Calculated properties

Ta7AlN8 [Fm-3m] was studied in DFT (r2SCAN), where its theoretical energy band gap equals 0.00 eV.
Within GW (G0W0@r2SCAN), ZnMgSi2P4 [P2221] (start: r²SCAN) is found to have a theoretical energy band gap of 2.20 eV.
Within DFT (PBEsol), ScNb2MoC3H [R3m] is found to have a theoretical energy band gap of 0.00 eV.
Eu2SiO4 [P21/c] was studied in hybrid DFT (HSE06), where its theoretical energy band gap equals 2.47 eV. In the lab, it shows a band gap of 2.5 eV (295 K, optical absorption edge).
ScSbO3 [R-3] was studied in G0W0 with spin-orbit coupling, where its theoretical energy band gap equals 5.54 eV.
Within hybrid DFT (HSE06), Ta2Au3Cu3Te8 [R3m] is found to have a theoretical energy band gap of 1.78 eV.
Within DFT (r2SCAN), MgPtO3 [P21/c] is found to have a theoretical energy band gap of 2.20 eV.
Within r2SCANh, AlIn2P3 [P3m1] is found to have a theoretical energy band gap of 2.20 eV.
Within DFT (PBEsol), Ta4C3SCl [R3m] is found to have a theoretical energy band gap of 0.00 eV.
Within hybrid DFT (HSE06), SnCu2Cs2Se4 [Ibam] is found to have a theoretical energy band gap of 1.88 eV.
Within hybrid DFT (HSE06), TaTiLaSrO4N2 [P21] is found to have a theoretical energy band gap of 2.69 eV.
Within hybrid DFT (HSE06), copper scandium oxide (CuScO2) [P2/c] is found to have a theoretical energy band gap of 2.95 eV. Experiment gives CuScO2 (phase not stated) a band gap of 3.5 eV.
NbTaAl2Na4O10 [Pm] was studied in DD-r2SCANH with spin-orbit coupling, where its theoretical energy band gap equals 5.10 eV.
Within r2SCAN0, Ba2HgB2O6 [Pbcn] is found to have a theoretical energy band gap of 5.13 eV.
Ga12MgO19 [R-3] was studied in hybrid DFT (HSE06), where its theoretical energy band gap equals 4.14 eV.
W2Se3S [R3m] was studied in hybrid DFT (HSE06), where its theoretical energy band gap equals 0.90 eV.
Within DFT (r2SCAN), Ti2GdTlO6 [Pmn21] is found to have a theoretical energy band gap of 0.55 eV.
Bi2Sb2C3H6Te5Cl2 [P1] was studied in DFT (r2SCAN), where its theoretical energy band gap equals 0.76 eV.
Within hybrid DFT (HSE06), BeAlBS4 [I-4] is found to have a theoretical energy band gap of 3.66 eV.
1T-PtS2 [P-3m1] (start: r²SCAN) was studied in GW (G0W0@r2SCAN), where its theoretical energy band gap equals 0.78 eV. In the lab, it shows a band gap of 0.95 eV (layer-type structure).
Within HSE06+D3, AgBTe2 [I-42d] is found to have a theoretical energy band gap of 1.65 eV.
Within rev-vdW-DF2, Au5Sb2 [R-3m] is found to have a theoretical energy band gap of 0.00 eV.
Within hybrid DFT (HSE06), CuAgB2Se4 [P2221] is found to have a theoretical energy band gap of 2.47 eV.
Within DFT (r2SCAN), In8Zn3Ag6Eu2 [R-3m] is found to have a theoretical energy band gap of 0.00 eV.
Within hybrid DFT (HSE06), HgSr2Ge [Fm-3m] (remark: without spin-orbit coupling) is found to have a theoretical energy band gap of 0.23 eV.
Within r2SCAN+rVV10, Cu7Bi8AgO8S8 [Pm] (spin-unpolarized) is found to have a theoretical energy band gap of 0.99 eV.
Ba2CdAsP [Cmc21] was studied in r2SCAN+rVV10, where its theoretical energy band gap equals 0.83 eV.
PbSbSeSF [C2/m] was studied in HSE06+D3, where its theoretical energy band gap equals 1.35 eV.
Re2SeS3 [Imm2] was studied in hybrid DFT (HSE06), where its theoretical energy band gap equals 1.25 eV.
ZnMgSi2As4 [I-4] was studied in hybrid DFT (HSE06), where its theoretical energy band gap equals 1.81 eV.
Within hybrid DFT (HSE06), HgCsSb [Cmcm] is found to have a theoretical energy band gap of 0.91 eV.
Within hybrid DFT (HSE06), Zn2BF4As [I-42d] is found to have a theoretical energy band gap of 3.78 eV.